Simulation summary

Q: What does Stillinger-Weber (force field) give for Cd3Zn3SeTe5 (space group P3m1) (at a pressure of 1.5 GPa) (remark: without LO-TO splitting)?
A: The top zone-centre optical mode is 296 cm-1.

Task: estimate the MACE-MPA-0+D3(BJ) (machine-learned potential) result for GdVO4 (space group P4/nbm) ([110] axis strained by -3%, remaining dimensions unchanged) (remark: without LO-TO splitting).
Answer: top zone-centre optical mode 797 cm-1
Measurements on unstrained GdVO4 (I41/a) find a highest zone-centre phonon of 830 cm⁻¹ (Raman).

Q: What does MACE-MPA-0+D3(BJ) (machine-learned potential) give for ordered In0.5Ga0.25Al0.25As0.75P0.25 (space group Cm) (under biaxial strain of -2% in the (001) plane) (remark: without LO-TO splitting)?
A: The top zone-centre optical mode is 355 cm-1.

Task: estimate the SG4 result for tetragonal scheelite BiVO4 (space group I41/a) (remark: without LO-TO splitting).
Answer: top zone-centre optical mode 806 cm-1
In experiments on BiVO4 (monoclinic scheelite (clinobisvanite), C2/c), the highest zone-centre phonon is 826 cm⁻¹ (powder, Raman spectroscopy).